First-principles data

PtCu3(100) slab in #139, 3.7 Å thick layer; PBEsol; D(E) averaged from about 0.2 eV below to about 0.2 eV above EF: 0.505 states/eV per atom
Na6MgSn2(010) slab in #12, 10.9 Å thick layer; SOGGA; work function Φ: 3.2 eV
Hf5Zn2Al in Fmmm; OFR2; D(E) averaged from about 0.4 eV below to about 0.4 eV above EF: 0.811 states/eV per atom
In5Bi in R32, (10-10) surface, 6.6 Å film; r2SCAN (remark: doubtful: the cells may differ in a second way, such as a distortion that only some of them made, so their differences needn't come from the stated change); work function Φ: 4.0 eV
In2Te in #12; HSE06 (remark: doubtful: it includes the strain energy of another functional's geometry); enthalpy of formation: -0.2 eV per atom; vs observed: In2Te (phase not stated): formation enthalpy -19 kcal/mol (298 K)
KNaLaNbO5 in #129; r2SCAN; lattice constant a: 5.796 angstrom; length of lattice vector c: 8.272 angstrom; vs observed: a = 5.803, c = 8.271 Å (295 K, powder XRD)
Mg4Y3Cu2 in C2/m, (001) surface, 7.6 Å film; MS1; work function Φ: 3.1 eV
In2Te3 in R-3c; PBEsol; enthalpy of formation: -0.2 eV per atom; vs observed: In2Te3 (F-43m): formation enthalpy -47 kcal/mol (298 K)